Simulation summary

MgZnO2 (space group P3m1)
functional: MACE-MPA-0+D3(BJ) (machine-learned potential)
volume: 10 Å3/atom

CoAu2Ag (space group Pmm2), +1.5% biaxial strain in the (001) plane
functional: PBE
a-axis lattice constant: 2.825 Å
cell parameter along the b axis: 4.683 Å
unit-cell edge length c: 5.014 Å
density ρ: 14.04 g/cm³
average nearest-neighbor distance ⟨d_NN⟩: 2.821 Å
minimum first-shell distance around Ag: 2.825 Å

orthorhombic ordered Hf0.75Zr0.25O2 (space group Pmm2), at 6 GPa
functional: MACE-MPA-0+D3(BJ) (machine-learned potential)
remark: without LO-TO splitting
highest-frequency Γ mode without LO–TO splitting: 714 1/cm

trigonal Pb2MgS2Se (space group P-3m1), +2% biaxial strain in the (0001) plane
functional: PBE0
computed band gap: 1.7 eV

orthorhombic ordered In1.5Al0.5NP (space group Cmm2)
functional: PBEsol
remark: doubtful
electronic density of states near the Fermi level (within about 0.2 eV): 0.066 states/eV per atom

TiCu (space group R-3m)
functional: LDA
electronic density of states near the Fermi level (within about 0.2 eV): 0.973 states/eV per atom
avg. Fermi velocity v_F: 3.696 10⁵ m/s

MgHgSeTe (space group R3m)
functional: PBE
min. optical phonon freq. at Γ (imag. as negative): 33.13 1/cm

SrSnO3 (space group I4/mcm), on the lattice of SrTiO3
functional: PBEsol
min. optical phonon freq. at Γ (imag. as negative): -113.6 1/cm
average high-frequency dielectric constant: 4.061
mean long-wavelength refractive index: 2.015
birefringence n_∥ − n_⊥ relative to the optic axis: 0.027

tetragonal Co4Al3Fe (space group P4/mmm), P4/mmm order with 50% unlike pairs
functional: EAM (force field)
total energy with respect to the Im-3m-ordered phase: -6.692 meV/atom

monoclinic ordered Ga0.5Al0.5P (space group Cm)
functional: PBEsol+D3
remark: doubtful
electron effective mass: 0.34 m_0

Sr2NbTiO6 (space group P4/mmm)
functional: PBEsol
remark: doubtful: it includes the strain energy of another functional's geometry
formation energy: -3.3 eV per atom

trigonal ZrSiO4 (space group P312)
functional: PBE
density ρ: 2.138 g/cm³
average nearest-neighbor distance ⟨d_NN⟩: 1.716 Å
a-axis lattice constant: 5.877 Å
unit-cell edge length c: 9.519 Å
average nearest-neighbor distance at the 4-coordinate Zr site: 1.950 Å
experiment: ZrSiO4 (zircon, I41/amd): density = 4.56 g/cm³

tetragonal WTeO6 (space group P4cc)
functional: r2SCAN
electron effective mass: 0.33 m_0

Ge3Si5 (space group Pm), -2.4% uniaxial strain along [100]
functional: HSEsol
computed direct band gap: 0.444 eV

cubic ordered Cd0.25Hg0.75Se (space group P-43m), -1.5% biaxial strain in the (001) plane, other dimensions held
functional: PBEsol0
computed band gap: 0.0 eV

rhombohedral GaN (space group R-3m)
functional: LDA
volume: 12 Å3/atom
experiment: GaN (P63mc): volume = 11.52 Å³/atom (diffraction)

rhombohedral Sb2Te3 (space group R-3m), at 8 GPa
functional: HSE06
computed band gap: 0.0 eV
experiment: Sb2Te3 (tetradymite, R-3m) at ambient pressure: band gap = 0.3 eV (298 K)

cubic Ag2NiSn (space group F-43m), -1.5% uniaxial strain along [001]
functional: PBE
volume: 17 Å3/atom

rhombohedral Ga7N3As3Bi (space group R3m)
functional: PBE
density ρ: 5.927 g/cm³
average nearest-neighbor distance ⟨d_NN⟩: 2.189 Å
a-axis lattice constant: 3.559 Å
unit-cell edge length c: 73.86 Å
average nearest-neighbor distance at the 4-coordinate Bi site: 3.357 Å

hexagonal CoRu (space group P63/mmc)
functional: WC
electronic density of states near the Fermi level (within about 0.2 eV): 1.404 states/eV per atom
spin polarization P close to the Fermi level: -14.76 %
largest single-site spin moment (m_max): 1.239 μB

trigonal ordered In0.5Al0.5Sb (space group P3m1), +1% biaxial strain in the (0001) plane, other dimensions held
functional: PET-OMAD-S+D3(BJ) (machine-learned potential)
remark: without LO-TO splitting
highest-frequency Γ mode without LO–TO splitting: 303 1/cm

orthorhombic Sr2ZrSnO6 (space group Pmm2)
functional: rSCAN
remark: doubtful
orientationally averaged effective hole mass (harmonic average): 1.351 m_0

cubic ZrNF (space group P-43m)
functional: PBEsol
formation energy: -2.5 eV per atom

trigonal ordered In0.75Al0.25N (space group P3m1)
functional: GFN1-xTB (tight binding)
volume: 16 Å3/atom